{"compound": "Ti2SiO6", "space_group": "C2", "system": "-2% uniaxial strain along [001]", "method": "DFT (PBEsol)", "unit-cell parameter a [Å]": 9.116, "lattice parameter b [Å]": 5.583, "c lattice constant [Å]": 5.817, "density [g cm⁻³]": 2.467, "mean nearest-neighbour (NN) spacing [Å]": 1.712, "minimum first-shell coordination distance d_min of Ti [Å]": 1.801}
{"compound": "Co3NiCu3Zn", "space_group": "P-6m2", "system": "at 4 GPa", "method": "DFT (PBEsol)", "unit-cell parameter a [Å]": 4.943, "c lattice constant [Å]": 4.112, "density [g cm⁻³]": 9.382, "mean nearest-neighbour (NN) spacing [Å]": 2.449, "minimum first-shell coordination distance d_min of Cu [Å]": 2.440, "d_max from Cu to its first coordination shell [Å]": 2.513}
{"compound": "copper aluminum dioxide", "space_group": "No. 33", "method": "DFT (PBEsol)", "unit-cell parameter a [Å]": 5.210, "lattice parameter b [Å]": 6.326, "c lattice constant [Å]": 5.296, "density [g cm⁻³]": 4.662, "mean nearest-neighbour (NN) spacing [Å]": 1.821, "minimum first-shell coordination distance d_min of Al [Å]": 1.770, "expt.": "CuAlO2 (rhombohedral, R-3m): density 5.104 g/cm³ (X-ray)"}
{"compound": "GeSi2", "space_group": "P3m1", "method": "DFT (PBE)", "unit-cell parameter a [Å]": 3.919, "c lattice constant [Å]": 19.42, "density [g cm⁻³]": 3.312, "mean nearest-neighbour (NN) spacing [Å]": 2.399}
{"compound": "β-K2Hg3Ge2S8", "method": "DFT (PBE)", "unit-cell parameter a [Å]": 9.840, "lattice parameter b [Å]": 8.676, "c lattice constant [Å]": 9.878, "density [g cm⁻³]": 4.274, "mean nearest-neighbour (NN) spacing [Å]": 2.414, "β angle of the conventional unit cell [deg]": 94.68, "expt.": "a = 9.595, b = 8.361, c = 9.664 Å (single crystal, 293 K, single-crystal X-ray diffraction, on the paper's own axes); K2Hg3Ge2S8 (α, orthorhombic, Aea2): density 4.674 g/cm³ (X-ray density)"}
{"compound": "TaMoS2Se2", "space_group": "No. 187", "system": "-3% biaxial strain in the (0001) plane", "method": "PBE+D3(BJ)", "unit-cell parameter a [Å]": 3.187, "c lattice constant [Å]": 12.48, "density [g cm⁻³]": 7.551, "mean nearest-neighbour (NN) spacing [Å]": 2.482, "minimum first-shell coordination distance d_min of Se [Å]": 2.558, "d_max from Se to its first coordination shell [Å]": 2.558}
{"compound": "BaSr2Hf3O9", "space_group": "P-3m1", "method": "DFT (PBEsol)", "unit-cell parameter a [Å]": 5.818, "c lattice constant [Å]": 7.121, "density [g cm⁻³]": 7.892, "mean nearest-neighbour (NN) spacing [Å]": 2.218}
{"compound": "zirconium titanate", "space_group": "No. 12", "system": "+1.6% uniaxial strain along [010]", "method": "DFT (PBEsol)", "unit-cell parameter a [Å]": 12.63, "lattice parameter b [Å]": 3.929, "c lattice constant [Å]": 6.751, "density [g cm⁻³]": 4.206, "mean nearest-neighbour (NN) spacing [Å]": 1.912, "minimum first-shell coordination distance d_min of O [Å]": 1.758, "expt.": "unstrained ZrTiO4 (orthorhombic, Pbcn): density 5.15 g/cm³ (theoretical density from unit cell)"}
{"compound": "Hf3ZrN4", "space_group": "No. 65", "method": "DFT (PBEsol)", "unit-cell parameter a [Å]": 6.374, "lattice parameter b [Å]": 9.015, "c lattice constant [Å]": 3.186, "density [g cm⁻³]": 12.38, "mean nearest-neighbour (NN) spacing [Å]": 2.238, "minimum first-shell coordination distance d_min of N [Å]": 2.223}
{"compound": "Pb2BiTaO6", "space_group": "No. 148", "system": "+1% uniaxial strain along [11-20]", "method": "DFT (PBE)", "unit-cell parameter a [Å]": 6.146, "c lattice constant [Å]": 14.18, "density [g cm⁻³]": 9.600, "mean nearest-neighbour (NN) spacing [Å]": 2.161, "minimum first-shell coordination distance d_min of O [Å]": 2.012, "d_max from O to its first coordination shell [Å]": 2.020}
{"compound": "Pb3Ti2SnO9", "space_group": "No. 8", "system": "+1.5% biaxial strain in the (001) plane", "method": "DFT (PBE)", "unit-cell parameter a [Å]": 11.38, "lattice parameter b [Å]": 5.554, "c lattice constant [Å]": 7.275, "density [g cm⁻³]": 7.259, "mean nearest-neighbour (NN) spacing [Å]": 2.024, "minimum first-shell coordination distance d_min of O [Å]": 1.729}
{"compound": "C54 titanium disilicide", "space_group": "No. 70", "system": "+2% biaxial strain in the (001) plane", "method": "DFT (PBE)", "unit-cell parameter a [Å]": 4.902, "lattice parameter b [Å]": 8.433, "c lattice constant [Å]": 8.517, "density [g cm⁻³]": 3.925, "mean nearest-neighbour (NN) spacing [Å]": 2.548, "minimum first-shell coordination distance d_min of Si [Å]": 2.541, "expt.": "TiSi2 (Fddd): a = 4.8, b = 8.268, c = 8.552 Å (diffraction, on the paper's own axes); unstrained TiSi2 (orthorhombic, Fddd): density 3.9 g/cm³"}
{"compound": "LaYLu2O6", "space_group": "No. 6", "system": "+1% uniaxial strain along [100]", "method": "DFT (r2SCAN)", "unit-cell parameter a [Å]": 5.921, "lattice parameter b [Å]": 3.635, "c lattice constant [Å]": 6.501, "density [g cm⁻³]": 7.997, "mean nearest-neighbour (NN) spacing [Å]": 2.240, "minimum first-shell coordination distance d_min of Lu [Å]": 2.117}
{"compound": "Al2B2N3Sb", "space_group": "Amm2", "system": "at 2 GPa", "method": "DFT (PBEsol)", "unit-cell parameter a [Å]": 2.907, "lattice parameter b [Å]": 7.600, "c lattice constant [Å]": 10.00, "density [g cm⁻³]": 3.599, "mean nearest-neighbour (NN) spacing [Å]": 1.653, "minimum first-shell coordination distance d_min of B [Å]": 1.431}
{"compound": "hexagonal niobium diboride", "system": "+1% uniaxial strain along [1-100]", "method": "DFT (r2SCAN)", "unit-cell parameter a [Å]": 3.124, "c lattice constant [Å]": 3.310, "density [g cm⁻³]": 6.833, "mean nearest-neighbour (NN) spacing [Å]": 2.009, "minimum first-shell coordination distance d_min of B [Å]": 1.793, "d_max from B to its first coordination shell [Å]": 1.810, "expt.": "unstrained NbB2 (hexagonal, P6/mmm): density 6.97 g/cm³; unstrained NbB2 (ε, hexagonal, P6/mmm): a = 3.089, c = 3.303 Å"}
{"compound": "antiperovskite Mn3GaC", "space_group": "Pm-3m", "system": "spins ferromagnetic", "method": "DFT (PBEsol)", "unit-cell parameter a [Å]": 3.760, "density [g cm⁻³]": 7.699, "mean nearest-neighbour (NN) spacing [Å]": 2.036, "expt.": "Mn3GaC (Pm-3m): a = 3.896 Å (diffraction)"}
{"compound": "Zn2STe", "space_group": "No. 160", "system": "-1.6% biaxial strain in the (0001) plane", "method": "DFT (PBEsol)", "unit-cell parameter a [Å]": 3.982, "c lattice constant [Å]": 20.06, "density [g cm⁻³]": 5.253, "mean nearest-neighbour (NN) spacing [Å]": 2.387, "minimum first-shell coordination distance d_min of Zn [Å]": 2.304, "d_max from Zn to its first coordination shell [Å]": 2.621}
{"compound": "MgCdZn2O4", "space_group": "No. 6", "system": "-1% uniaxial strain along [001]", "method": "DFT (LDA)", "unit-cell parameter a [Å]": 5.309, "lattice parameter b [Å]": 3.287, "c lattice constant [Å]": 11.37, "density [g cm⁻³]": 5.547, "mean nearest-neighbour (NN) spacing [Å]": 1.969, "minimum first-shell coordination distance d_min of Cd [Å]": 2.131}
{"compound": "W2V2Se3Te5", "space_group": "No. 156", "system": "spins ferromagnetic", "method": "rev-vdW-DF2", "unit-cell parameter a [Å]": 3.465, "c lattice constant [Å]": 26.93, "density [g cm⁻³]": 7.973, "mean nearest-neighbour (NN) spacing [Å]": 2.620}
{"compound": "BeCd4Zn3Te8", "space_group": "No. 6", "system": "+2% biaxial strain in the (100) plane", "method": "DFT (LDA)", "unit-cell parameter a [Å]": 7.398, "lattice parameter b [Å]": 4.405, "c lattice constant [Å]": 14.58, "density [g cm⁻³]": 5.857, "mean nearest-neighbour (NN) spacing [Å]": 2.617, "minimum first-shell coordination distance d_min of Zn [Å]": 2.582}
{"compound": "wurtzite indium monophosphide", "space_group": "No. 186", "system": "at 3 GPa", "method": "DFT (PBE)", "unit-cell parameter a [Å]": 4.137, "c lattice constant [Å]": 6.795, "density [g cm⁻³]": 4.806, "mean nearest-neighbour (NN) spacing [Å]": 2.537, "mean bond length between the P site and its 4 nearest neighbours [Å]": 2.539, "expt.": "InP (F-43m) at ambient pressure: density 4.787 g/cm³ (300 K); InP (P63mc): a = 4.142, c = 6.801 Å (nanostructure, X-ray diffraction)"}
{"compound": "Pb4SSe3", "space_group": "P4/mmm", "method": "DFT (PBEsol)", "unit-cell parameter a [Å]": 4.249, "c lattice constant [Å]": 12.18, "density [g cm⁻³]": 8.287, "mean nearest-neighbour (NN) spacing [Å]": 2.997}
{"compound": "Mo2SSe2Te", "space_group": "No. 156", "method": "PBE+D3(BJ)", "unit-cell parameter a [Å]": 3.296, "c lattice constant [Å]": 12.83, "density [g cm⁻³]": 7.009, "mean nearest-neighbour (NN) spacing [Å]": 2.522, "minimum first-shell coordination distance d_min of Te [Å]": 2.698, "d_max from Te to its first coordination shell [Å]": 2.698}
{"compound": "MoSeTe", "space_group": "No. 6", "system": "+0.5% uniaxial strain along [001]", "method": "rev-vdW-DF2", "unit-cell parameter a [Å]": 5.908, "lattice parameter b [Å]": 3.416, "c lattice constant [Å]": 13.72, "density [g cm⁻³]": 7.256, "mean nearest-neighbour (NN) spacing [Å]": 2.606, "minimum first-shell coordination distance d_min of Se [Å]": 2.538}